Mg2FeH6 (magnesium iron hexahydride) (Fm-3m) | PBEsol | volume 7 Å³ per atom [experimental value: volume = 7.38 Å³/atom (diffraction)]